DFT results

compound  symmetry  system  observed  theory  remark  result
Ca₂ZrSnS₆  P2₁/c  -  -  HSE06@PBE  -  calculated minimum direct energy gap 1.585 eV
SiH₄  I4̄3m  P = 1 GPa  -  TPSSh  -  calculated minimum direct energy gap 7.938 eV
C₆H₁₅N₃O₇  P2₁  P = 1.5 GPa  -  HSE06+D3(BJ)  -  calculated minimum direct energy gap 5.840 eV
C₅H₅Cl₃Hf  P2₁/m  P = 1.5 GPa  -  HSE06+D3  -  calculated minimum direct energy gap 5.003 eV; hole conductivity effective mass (directional harmonic mean) 2.844 m_0
CuInSnTeSe3  P1  -2.4% uniaxial strain along [010]  -  HSE06  -  calculated minimum direct energy gap 1.212 eV; strain energy per atom 1.514 meV per atom; uniaxial stress (+ tensile, − compressive) -0.720 GPa
Li2SiO3  Cmc21  -  -  PBEsol  -  calculated minimum direct energy gap 5.464 eV
AgAuIn₂Te₄  I4̄2m  -  -  HSE06  -  calculated minimum direct energy gap 0.294 eV
CH₅NSe₂  Pc  P = 4 GPa  -  HSEsol  -  calculated minimum direct energy gap 1.590 eV
Bi₂Te₃  P3̄m1  (0001) plane strained biaxially by -1%  unstrained Bi2Te3 (R-3m): smallest direct gap 0.18 eV, hole mass 0.21 m_e (300 K)  HSE06+D3  -  calculated minimum direct energy gap 1.144 eV; hole conductivity effective mass (directional harmonic mean) 0.434 m_0; strain energy per atom 1.484 meV per atom; average in-plane stress (σ_xx + σ_yy)/2 (tensile > 0) -0.693 GPa
Sn₃ZrS₃Se₅  Cm  -  -  TM  doubtful: the gap is so narrow that the bands may be crossed or inverted  calculated minimum direct energy gap 0.682 eV
ZnGa₂AsPO₇  R3  -  -  AM05  -  calculated minimum direct energy gap 2.723 eV
La2NiZnO6  R-3  -  -  HSE06  -  calculated minimum direct energy gap 2.581 eV
SrCdGeSe₄  Ama2  -  band gap 1.9 eV (orthorhombic)  DD-RSH-CAM  -  calculated minimum direct energy gap 2.809 eV
Ag₂HfSO₆  Fm3̄m  P = 7.5 GPa  -  HSE06  -  calculated minimum direct energy gap 4.569 eV; hole conductivity effective mass (directional harmonic mean) 2.482 m_0
FeSbO4  I41md  -2.4% biaxial strain in the (001) plane  -  HSE06  -  calculated minimum direct energy gap 3.352 eV; strain energy per atom 14.55 meV per atom; average in-plane stress (σ_xx + σ_yy)/2 (tensile > 0) -9.122 GPa
C₆H₂₁GaN₃P  Cc  -  -  optPBE-vdW  -  calculated minimum direct energy gap 4.460 eV
Ar  Fm3̄m  P = 2 GPa  Ar (solid, Fm-3m) at ambient pressure: band gap 14.16 eV  HSE06+D3  -  calculated minimum direct energy gap 10.60 eV; enthalpy referenced to the body-centred cubic phase -6.320 meV per atom
Pb₅Zn₂Se₂Te₅  R3m  -  -  LDA  -  calculated minimum direct energy gap 0.739 eV
ZnCd₄S₄Se  P1  -  -  r2SCAN  -  calculated minimum direct energy gap 1.552 eV
rhombohedral perovskite KNbO₃  -  (101̄0) plane strained biaxially by +2%  -  B3PW91  -  calculated minimum direct energy gap 4.694 eV
PbN₃Br  P2₁/m  using the PbN₃Cl cell parameters  -  HSE06  -  calculated minimum direct energy gap 3.832 eV; median optical transition energy 6.469 eV
LiCdInSe₃  Cm  biaxially strained by +3% in the (010) plane, cell otherwise fixed  -  PBEsol  -  calculated minimum direct energy gap 0.913 eV
OII-HfO₂  -  -  HfO2 (monoclinic, P21/c): smallest direct gap 5.61 eV (powder, 300 K, diffuse reflectance)  HSE06  -  calculated minimum direct energy gap 4.967 eV
SbGaS₃  R3m  -  -  N12  -  calculated minimum direct energy gap 1.029 eV